Calculated properties

According to HSE03, triclinic In12C2P3N [P1, no. 1] (+2.4% biaxial strain in (001), no Poisson relaxation) has a calculated bandgap energy of 0.00 eV.

At the DFT (LDA) level, monoclinic SrGe2I6 [C2/m, no. 12] ((001) in-plane biaxial strain of -2%) (remark: doubtful) shows a hole conductivity effective mass (directional harmonic mean) of 0.793 m0.

According to r2SCAN+D3(BJ)-ATM, triclinic C3H6N8 [P-1, no. 2] (pressurized to 3 GPa) has a mean atomic volume of 7.6 Å³/atom. As measured, C3H6N8 (P-1) at ambient pressure has a volume of 8.57 Å³/atom (150 K, diffraction).

According to N12, orthorhombic In2ZnN (indium zinc nitride) [Cmcm, no. 63] (+3% strain along [100], no Poisson relaxation) has an electronic density of states near the Fermi level (within about 0.2 eV) of 0.232 states/eV per atom.